Computed values

Crystal & Space group & Case & Functional & Volume per atom [Å^3/atom] & expt. \\
\hline
MgSiAsP & No. 24 & - & PET-OMat-S (machine-learned potential) & 23 & - \\
BaCuSn3 & I4mm & - & SevenNet-0 (machine-learned potential) & 27 & - \\
alpha-ZrCr$_2$ & - & - & r2SCAN+rVV10 & 15 & volume 15.65 Å³/atom (diffraction) \\
Pd$_2$InAl$_2$ & No. 12 & - & PET-OMat-S (machine-learned potential) & 18 & - \\
Li$_2$Ga$_2$Se$_3$S & No. 5 & - & r2SCAN & 22 & - \\
ε-Ag$_3$Sn & No. 59 & +2% biaxial strain in the (001) plane & PBEsol & 18 & unstrained Ag3Sn (Pmmn): volume 18.49 Å³/atom (diffraction) \\
TiPtSSe$_3$ & No. 6 & - & optB88-vdW & 22 & - \\
NiAgAl$_2$ & No. 160 & - & r2SCAN & 15 & - \\
CuSbSiTe4 & I-4 & - & HSE06 & 34 & - \\
SnPb2SiO8 & Cmmm & - & PET-OMAD-S (machine-learned potential) & 12 & - \\
Sn$_2$TiTe$_6$ & No. 12 & - & rVV10 & 32 & - \\
SnSi$_4$C & No. 44 & - & PET-OMat-S (machine-learned potential) & 19 & - \\
Hf$_4$RhCu & No. 123 & - & LDA & 18 & - \\
InGa$_2$AlP$_4$ & No. 82 & - & PET-OMat-S (machine-learned potential) & 22 & - \\
CsRbInGaO$_4$ & No. 82 & at 6 GPa & optB88-vdW & 17 & - \\
Ta4P4Te3Se & C2 & - & HSE06 & 19 & - \\
Mg$_3$Zn$_3$SiO$_8$ & No. 12 & - & PBEsol & 10 & - \\
SnSiO$_4$ & No. 17 & - & MACE-MPA-0 (machine-learned potential) & 19 & - \\
Y2RuNiZn & Imm2 & +1% biaxial strain in the (001) plane & HSE06 & 19 & - \\
Bi$_3$SbGe$_2$O$_{10}$ & No. 1 & - & r2SCAN & 15 & - \\
Zr$_2$MoAu & No. 123 & - & AM05 & 19 & - \\
Ba$_2$SrCdS$_4$ & No. 10 & - & r2SCAN & 28 & - \\
HgCd$_3$SeTe$_3$ & No. 156 & - & LDA & 32 & - \\
Nb$_2$TaRh & No. 123 & - & rev-vdW-DF2 & 17 & - \\
Ga3ScO6 & R-3 & - & r2SCAN+D3(BJ) & 10 & - \\
Ti$_3$Ta$_2$NbC$_6$ & No. 164 & - & PET-OMAD-S (machine-learned potential) & 10 & - \\
tetragonal perovskite BaPbO$_3$ & - & - & SevenNet-l3i5+D3(BJ) (machine-learned potential) & 16 & BaPbO3 (C2/m): volume 15.47 Å³/atom (diffraction) \\
Gd5ScTeO12 & P1 & - & HISS & 14 & - \\
MgSc2GeO6 & P-3m1 & +0.8% biaxial strain in the (0001) plane & r2SCAN & 12 & - \\
Be2Hg2Se3Te & R3m & - & rSCAN & 24 & - \\
IrSnSe4 & C2/m & - & HSE06+D3(BJ) & 22 & - \\
TiPdAl & No. 189 & - & HISS+SOC & 15 & - \\